At the DFT (r2SCAN) level, VCrGaC in P3m1 (P3m1 order with 17% unlike pairs) shows a calculated band gap of 0.00 eV.
According to DFT (r2SCAN), HfSiO4 in Cmmm (-1.2% biaxial strain in the (010) plane) has a hole mass (harmonic mean over directions) of 1.669 m_e, an energy relative to the unstrained cell of 8.029 meV/atom and a mean in-plane stress, positive in tension of -10.49 GPa.
At the DFT (r2SCAN) level, CrB-type tungsten monoboride (-1.2% biaxial strain in the (001) plane) shows a volume of 10.2 Å³ per atom. Experimentally, unstrained WB (I41/amd) has a volume of 10.27 Å³/atom (diffraction).
According to DFT (r2SCAN), OsSbP in Pmn2$_{1}$, no. 31 has a calculated band gap of 0.54 eV.
At the DFT (PBEsol) level, calcite-type iron borate in R-3c, no. 167 (+2% uniaxial strain along [0001]) shows a calculated band gap of 0.61 eV.
At the r²SCAN+rVV10 level, Nb$_{2}$SSe$_{3}$ in P3m1, no. 156 shows a formation energy of -1.03 eV per atom.
At the PBEsol+DMFT level, Co$_{3}$Nb in I4/mmm, no. 139 (at 1.5 GPa) shows a largest lasting moment of a d shell in the paramagnet of 0.434 μB, a largest instantaneous moment of a d shell of 1.726 μB and a mass enhancement of the quasiparticles of 1.642.
According to N12, Sn$_{2}$Cu$_{2}$Rb$_{3}$Cs in Pm, no. 6 (+0.5% biaxial strain in the (010) plane) has a density of states within about 0.2 eV of the Fermi level of 0.721 states/eV per atom.
At the DFT (r2SCAN) level, In2F3 in C2/m shows a hole mass (harmonic mean over directions) of 0.776 m_e.
According to mBEEF, PbZnAg$_{2}$Ba in Imm2, no. 44 (remark: doubtful: it includes the strain energy of another functional's geometry) has a formation energy of -0.33 eV per atom.
According to PET-MAD-S 1.6 (machine-learned potential), Pb$_{2}$Au$_{2}$ScY in P3m1, no. 156 has a lowest optical phonon at the zone centre (negative if imaginary) of 49.17 cm⁻¹.
According to DFT (r2SCAN), Mo$_{4}$TaZr in Cmmm, no. 65 (+2.4% shear strain between [010] and [001]) has a mean distance to the nearest neighbour of 2.723 Å, a shortest distance from Ta to its first shell of neighbours of 2.819 Å and a longest distance from Ta to its first shell of neighbours of 3.209 Å.
According to LAK, Ir$_{3}$TiY$_{2}$ in P4/mmm, no. 123 has a formation energy of -0.94 eV per atom.
According to DFT (PBEsol), Sn$_{4}$CaSrO$_{10}$ in P1, no. 1 has a formation energy of -2.07 eV per atom.
According to PET-OMat-S (machine-learned potential), Pt4NiCuGa2 in P4/mmm has a formation energy of -0.42 eV per atom.
At the MACE-MPA-0 (machine-learned potential) level, InRh$_{6}$V in P4/mmm, no. 123 shows a formation energy of -0.31 eV per atom.
At the DFT-LDA level, Zn$_{3}$Au$_{4}$Ti in I4$_{1}$/amd, no. 141 shows a density of states within about 0.4 eV of the Fermi level of 0.549 states/eV per atom.
At the optB88-vdW level, CuIrRuNb in Pmmm, no. 47 (+2.4% biaxial strain in the (001) plane) shows a density of states within about 0.2 eV of the Fermi level of 0.955 states/eV per atom, a mean Fermi velocity of 2.903 10⁵ m/s, an energy relative to the unstrained cell of 16.18 meV/atom and a mean in-plane stress, positive in tension of 7.319 GPa.
According to DFT (PBEsol), Ca$_{4}$Cs$_{4}$AsPSb$_{2}$ in Aem2, no. 39 (at 1.5 GPa) has a calculated smallest direct gap of 1.684 eV.
At the PET-MAD-S 1.6 (machine-learned potential) level, MgLi2SnSe4 in I-4 (remark: without LO-TO splitting) shows a highest zone-center phonon frequency of 343 cm⁻¹.
According to AM05, Mo4GaPbC2 in P-6m2 has a calculated band gap of 0.00 eV.
According to DFT (r2SCAN), BiTaLi$_{6}$O$_{8}$ in Fmm2, no. 42 has a mean electron effective mass of 1.08 electron masses.
At the hybrid DFT (HSE06) level, perovskite BiSrO$_{3}$ (+0.75% shear strain between [100] and [010]) shows a calculated smallest direct gap of 2.228 eV, an energy relative to the unstrained cell of 0.181 meV/atom and a shear stress of 0.495 GPa.
At the r²SCAN+D3(BJ) level, Ti$_{2}$Cl$_{3}$Br$_{3}$ in Amm2, no. 38 (+1.5% biaxial strain in the (010) plane) shows a volume of 26.5 Å³ per atom.